Computed values

Sc2GaN3 (C2/c)
functional: DD-r²SCANH
calculated minimum direct energy gap: 2.662 eV

HfMnPtRh (F-43m)
functional: SCAN
DOS near E_F (about ±0.2 eV): 0.618 states/eV per atom
average band velocity magnitude at E_F: 5.496 10⁵ m/s
spin polarization near the Fermi level: -16.47 %
max. atomic spin moment m_s: 4.185 Bohr magnetons

ordered BeBr1.5I0.5 (P1)
functional: r²SCAN+D3(BJ)
atomic volume: 29.0 Å³ per atom

CuHg2GaTe4 (I-4)
functional: r²SCAN+D3(BJ)-ATM
formation enthalpy: -0.25 eV/atom

BeTe (F-43m)
functional: PBEsol
atomic volume: 22.1 Å³ per atom

ScRh2Pt (P4/mmm)
functional: r2SCAN
DOS near E_F (about ±0.2 eV): 0.779 states/eV per atom
average band velocity magnitude at E_F: 4.759 10⁵ m/s
Drude plasma energy ħω_p averaged over directions: 6.104 eV
Drude plasma frequency for light polarized in the basal plane: 5.978 eV
c-axis unscreened plasma energy: 6.350 eV
direction-averaged ρλ: 7.405 10⁻¹⁶ Ω m²

Nd2AuZnSi2 (P-6m2), at 4 GPa
functional: PBEsol
spin polarization near the Fermi level: 92.56 %
max. atomic spin moment m_s: 3.291 Bohr magnetons

Co4PtNi (P6/mmm), at 9 GPa
functional: r²SCAN+rVV10
net magnetization: 1.49 μB per atom

Ga3AlPAs3 (Pmm2), +1.5% uniaxial strain along [010]
functional: r2SCAN
remark: without LO-TO splitting
highest optical phonon frequency at Γ: 416 cm^-1

Cs2Ga2Bi2O (C2/m)
functional: r²SCAN+rVV10
atomic volume: 31.3 Å³ per atom

ordered MgSe0.25Te0.75 (R3m), -0.8% biaxial strain in the (0001) plane
functional: GW (G0W0@r²SCAN)
calculated energy band gap: 3.48 eV

RbKSeS (P3m1)
functional: r2SCAN
lowest zone-center optical phonon frequency (negative if imaginary): 79.32 cm^-1
Tr(κ_L)/3 at room temperature: 1.050 W/mK
lattice thermal conductivity perpendicular to the c axis at room temperature: 1.157 W/mK
phonon thermal conductivity along the c-axis at room temperature: 0.836 W/mK
average κ_L at room temperature (isotopically pure): 1.054 W/mK

WMo2Cr (F-43m), -2.25% biaxial strain in the (001) plane, other dimensions held
functional: r2SCAN
calculated energy band gap: 0.00 eV

HfTi2Pt4Bi4 (I-42m)
functional: LDA
calculated minimum direct energy gap: 0.681 eV

SnO2 (C2/m)
functional: LDA
calculated energy band gap: 0.77 eV
experiment: SnO2 (P42/mnm): band gap = 3.6 eV (bulk)

In2Si2O7 (P21/c)
functional: HSE06
calculated minimum direct energy gap: 4.749 eV

Ba-I, -3% biaxial strain in the (001) plane
functional: r2SCAN
basal-plane resistivity due to electron-phonon scattering at room temperature: 26.69 μΩ·cm
phonon contribution to the c-axis resistivity at room temperature: 24.94 μΩ·cm
electron-phonon coupling strength λ: 0.236
300 K electron mean free path: 12.70 nm
experiment: unstrained Ba (Im-3m): resistivity = 36 μΩ cm (293 K, electrical conductivity); unstrained Ba (bcc, Im-3m): resistivity = 35.9 μΩ cm (293 K)

Mo2BGe (P63/mmc)
functional: r²SCAN+SOC
formation enthalpy: -0.24 eV/atom

BeHgCdSe3 (Imm2)
functional: BLYP
calculated minimum direct energy gap: 0.229 eV

Ag2ZnSiS4 (Pmn21), +1% biaxial strain in the (001) plane
functional: PBEsol+D3
atomic volume: 19.7 Å³ per atom

La4S2TeSeH4 (C2/m)
functional: PBEsol
average electron effective mass: 0.36 m_0

NaCl-type InP, -1% biaxial strain in the (110) plane
functional: r2SCAN
lowest zone-center optical phonon frequency (negative if imaginary): 156.4 cm^-1

dehydroxylated pyrophyllite (Al2Si4O11) (P-1), -0.75% uniaxial strain along [010]
functional: rVV10
lowest zone-center optical phonon frequency (negative if imaginary): 63.46 cm^-1

Y2Co2In (Immm)
functional: PBEsol
polycrystalline longitudinal sound velocity: 4.569 km s⁻¹
transverse sound velocity v_t of the polycrystalline aggregate: 2.308 km s⁻¹
Debye temperature derived from elastic moduli: 288.2 K

BaMgSi (P4/nmm)
functional: r2SCAN
DOS near E_F (about ±0.2 eV): 0.091 states/eV per atom

ZrAgAl2 (P4/mmm)
functional: PBEsol
DOS near E_F (about ±0.2 eV): 0.384 states/eV per atom
average band velocity magnitude at E_F: 5.793 10⁵ m/s
polycrystalline shear modulus in the Voigt-Reuss-Hill approximation: 64.59 GPa
VRH-averaged elastic modulus E: 163.2 GPa
elastic stiffness c11: 184.8 GPa
elastic stiffness c12: 82.07 GPa

m-LaNbO4, -1% biaxial strain in the (010) plane
functional: r2SCAN
atomic volume: 13.8 Å³ per atom
experiment: unstrained LaNbO4 (C2/c): volume = 13.85 Å³/atom (diffraction)

Ba2GaTaO6 (Fm-3m)
functional: PET-MAD-S 1.6 (machine-learned potential)
lowest zone-center optical phonon frequency (negative if imaginary): 136.9 cm^-1
Tr(κ_L)/3 at room temperature: 8.949 W/mK
average κ_L at room temperature (isotopically pure): 9.000 W/mK

Ag2HgGeS4 (I-4)
functional: MACE-MPA-0 (machine-learned potential)
remark: without LO-TO splitting
highest optical phonon frequency at Γ: 327 cm^-1

GaAlSSe2 (Cc)
functional: PBEsol
remark: without LO-TO splitting
highest optical phonon frequency at Γ: 468 cm^-1

InGa3Se4I4 (P1)
functional: HSE06+D3(BJ)
remark: doubtful
average electron effective mass: 0.37 m_0

Ca2SnO4 (Pbam), +3% biaxial strain in the (001) plane, other dimensions held
functional: r2SCAN
lowest zone-center optical phonon frequency (negative if imaginary): 101.0 cm^-1